GaMn2Na2Te5 (#5), (201) surface by r²SCAN -> work function 5.28 eV
RhScNiO5 (#14) by r²SCAN+U -> enthalpy of formation -1.83 eV atom⁻¹
silver antimony sulfide (#91) by r²SCAN -> crystal density 5.45 g cm⁻³, energy relative to competing phases 30 meV per atom, cohesive energy 3.06 eV atom⁻¹; vs experiment: AgSbS2 (miargyrite, C2/c): density = 5.25 g/cm³
AlNaPo2 (#122), (211) surface by r²SCAN -> surface energy per unit area 0.29 J m⁻²
AlFeO3 (#12) by r²SCAN+U -> largest site-resolved magnetic moment 3.73 Bohr magnetons, μ_0M_s 0.00 T, energy gain of the FM state over the most stable alternative spin configuration -162.1 meV per magnetic atom; vs experiment: AlFeO3 (orthorhombic, Pna21): saturation moment per atom = 0.08 μB (powder, approximate, spontaneous magnetization per Fe)
MoBaO3 (#123) by r²SCAN+U -> cell volume per atom 13.6 Å3/atom
Mn3Al2Sn5Si4 (P4/mmm) by r²SCAN -> crystal density 6.10 g cm⁻³, energy relative to competing phases 113 meV per atom, cohesive energy 3.78 eV atom⁻¹, density of states at the Fermi level 0.35 per eV per atom
Ti3HfO5 (#12) by r²SCAN+U -> enthalpy of formation -2.96 eV atom⁻¹
xenotime yttrium phosphate by r²SCAN+rVV10 -> incompressibility 156 GPa; vs experiment: bulk modulus = 149 GPa (zircon, 300 K, synchrotron powder XRD)
Ru15O32 (#69) by r²SCAN -> cell volume per atom 10.7 Å3/atom
Zn2TeS (P-4m2) by r²SCAN+rVV10 -> enthalpy of formation -0.71 eV atom⁻¹
Co3B2 (#12) by r²SCAN (remark: the magnetic order is undecided) -> magnetic moment per atom 0.53 Bohr magnetons per atom
B2 RuGa (Pm-3m), (211) surface by r²SCAN -> surface energy per unit area 2.16 J m⁻²
VCu2Zn (I4/mmm) by r²SCAN -> magnetic moment per atom 0.00 Bohr magnetons per atom
InFeO3 (#12) by HSE -> calculated minimum direct band gap 3.98 eV
TiCsS2 (#119), (114) surface by r²SCAN -> surface energy per unit area 0.17 J m⁻²